DFT results

We ran DFT-PBEsol on Cd substituting for Ag in Au2Ag in I4/mmm (1 in 9) and found that its substitution energy E_sub is -0.31 eV.
We ran r2SCAN-L on the neutral point defect Ni_W in CoNi2W in I-4m2, #119 (supercell size: 32 atoms, reference: pure elements) (remark: doubtful: it includes the strain energy of another functional's geometry) and found that its defect formation energy is 0.69 eV.
When CoCu4Ni in Cm, #8 is calculated with DFT-PBEsol, the shortest interatomic distance d_min is 2.407 Å.
When the neutral point defect Te_i in ordered Cd0.5Zn0.5Te in R3m, #160 (biaxial ε_∥ = -3% in (0001) ({111} in cubic indices), 28 atoms/cell) is calculated with DFT-PBEsol, the maximum change in position of a host atom is 1.981 Å.
We ran DFT-r2SCAN on the (11-20) facet of CuLa2Si in R3m, #160 (film thickness 8.4 Å) and found that its mean NN distance is 2.675 Å, its separation of the film's two opposite outermost atomic planes is 6.836 Å and its shortest interatomic distance d_min is 2.409 Å.
When the (100) facet of Pb4S5Sn in I4/m, #87 (film thickness 18.6 Å) is calculated with DFT-HSE06 (remark: doubtful: the cells may differ in a second way, such as a distortion that only some of them made, so their differences needn't come from the stated change), the E_vac − E_VBM is 4.79 eV.
We ran DFT-PBEsol on Zn substituting for Ga in InGaWO6 in P-421m (1 in 4) (remark: doubtful) and found that its net spin magnetization integrated over the cell is 0.126 Bohr magnetons and its largest atomic spin magnetic moment is 0.012 Bohr magnetons.
When CaCr2Se4 in P2/m is calculated with DFT (LDA), the largest atomic spin magnetic moment is 3.287 Bohr magnetons.
We ran DFT-r2SCAN on the point defect Sc_Nb (site 2 of 3) in Ir4Nb5Zn in P4/mmm, #123 (site fraction 1/20) and found that its cell parameter a is 2.874 Å, its c is 19.28 Å, its average distance from the dopant site to its 12 nearest neighbors is 2.826 Å and its atomic volume change ΔΩ/Ω_0 is 0.342 %.
When the point defect Mo_Sn in chalcopyrite As2SnZn in I-42d, #122 (site fraction 1/8) is calculated with PBEsol+DMFT, the max. long-lived d moment (PM state) is 1.798 Bohr magnetons and the largest unscreened (instantaneous) d-shell local moment is 2.361 Bohr magnetons.
When the point defect Ca_Sr in antiperovskite OSnSr3 (site fraction 1/24) is calculated with PBE0, the calculated largest energy gap near the Fermi level is 0.722 eV and the calculated energy of the lowest unoccupied state relative to the highest occupied state is 0.722 eV.
When Ba2BrF2I in P4mm, #99 is calculated with DD-r2SCANH, the calculated largest energy gap near the Fermi level is 6.863 eV and the calculated energy of the lowest unoccupied state relative to the highest occupied state is 6.863 eV.
We ran vdW-DF3-opt2 on the point defect Ru_Ta (6-fold site) in AlC3Ta4 MAX phase (12.5% Ru doping) and found that its near-Fermi-level density of states (DOS, window half-width ≈ 0.4 eV) is 0.374 states/eV per atom.
We ran DFT-r2SCAN on the neutral point defect V_In (site 1 of 6) in As4In6NP in Pm, #6 (supercell size: 24 atoms, reference: pure elements) and found that its defect formation energy is 3.72 eV.
We ran DFT-r2SCAN on AgAl4Ni7Ti4 in P-43m, #215 and found that its volume is 13.0 Å^3/atom.
We ran DFT-r2SCAN on the (100) facet of N3Ti4 in I4/mmm, #139 (film thickness 10.4 Å) and found that its mean NN distance is 2.043 Å, its separation of the film's two opposite outermost atomic planes is 8.632 Å and its shortest interatomic distance d_min is 1.989 Å.
We ran HSE06+D3 on tetradymite (Bi2Te2S) in R-3m and found that its calculated largest energy gap near the Fermi level is 0.837 eV and its calculated energy of the lowest unoccupied state relative to the highest occupied state is 0.837 eV. In experiments on Bi2Te2S (R-3m), the band gap is 0.22 eV (polycrystal, from the Seebeck coefficient against temperature).
We ran DFT-r2SCAN on the neutral point defect Ga_i in As4Ga2Sr3 in C2/c, #15 (supercell size: 36 atoms, reference: pure elements) and found that its defect formation energy is 2.10 eV.
We ran r2SCAN+rVV10 on Br6Cs2Mn in Fm-3m, #225 and found that its net spin moment is 0.33 μ_B/atom.
We ran MACE-MPA-0 (machine-learned potential) on a neutral H interstitial in HfTi2N3 in P-1 (24-atom cell, from the pure elements) and found that its defect formation energy is 1.44 eV.
When the neutral point defect Ir_La in Al6IrLa in P4/mmm, #123 (supercell of 32 atoms) is calculated with DFT-r2SCAN, the mean outward relaxation of the nearest neighbours around the defect is -0.163 Å and the maximum change in position of a host atom is 0.603 Å.
When the neutral point defect V_O in uraninite (O2U) (supercell of 24 atoms) is calculated with DFT-PBEsol, the net spin magnetization integrated over the cell is 16.03 Bohr magnetons and the largest atomic spin magnetic moment is 2.032 Bohr magnetons.
We ran DFT-PBEsol on the (110) facet of BaZn in Pm-3m, #221 (film thickness 5.6 Å) and found that its γ_surf is 0.51 J m-2.
When the (110) facet of Ba3N2OZn in P4/mmm, #123 (film thickness 8.6 Å) is calculated with DFT-HSE06, the conduction band minimum below the vacuum level is 1.38 eV.